First-principles data

Compound & Symmetry & Case & Method & Remark & Mean atomic volume [Å³/atom] & experimental value \\
\hline
manganese mononitride & I4/mmm, No. 139 & +1% biaxial strain parallel to (100) & PET-OMat-S (machine-learned potential) & - & 8.6 & - \\
Hf3ZrSe3Te5 & P3m1, No. 156 & under 3 GPa & rev-vdW-DF2 & - & 25.8 & - \\
tetragonal silicon(IV) sulfide & I-42d, No. 122 & under 3 GPa & PET-MAD-S 1.6 (machine-learned potential) & - & 20.5 & SiS2 (I-42d) at ambient pressure: volume 21.34 Å³/atom (diffraction) \\
Sc5SnTe4 & I4/m & - & DFT (r2SCAN) & - & 25.7 & - \\
CuScSeTe & R3m, No. 160 & - & DFT (r2SCAN) & - & 27.1 & - \\
MgSnBr6 & P312 & - & r²SCAN+D3(BJ) & - & 27.7 & - \\
AuBiOSe & P4/nmm, No. 129 & - & DFT (PBEsol) & - & 18.5 & - \\
Ca2CdZnSe4 & I-42m & - & DFT (PBEsol) & - & 29.4 & - \\
Zn3BeN2O & P4/mmm, No. 123 & - & PBEsol+U & - & 9.6 & - \\
Nb2PtNiCu2Al2 & P-4m2, No. 115 & - & DFT (PBEsol) & - & 14.1 & - \\
Pd3Ag2Sn & Cmmm, No. 65 & - & PET-OMat-S (machine-learned potential) & - & 17.0 & - \\
Sc3GaAl2N6 & Cm, No. 8 & +1.6% uniaxial strain parallel to [001] & SCAN & - & 12.3 & - \\
TaPt2Ni & I4/mmm & - & DFT (r2SCAN) & - & 14.5 & - \\
Au3Bi3Te5Se & Cm, No. 8 & - & DFT (r2SCAN) & doubtful: the cells may differ in a second way, such as a distortion that only some of them made, so their differences needn't come from the stated change & 31.2 & - \\
BaCaHf2O6 & P4/mmm, No. 123 & - & DFT (r2SCAN) & - & 13.9 & - \\
wurtzite zinc telluride & - & - & PET-OMat-S+D3(BJ) (machine-learned potential) & - & 28.2 & volume 27.59 Å³/atom (diffraction) \\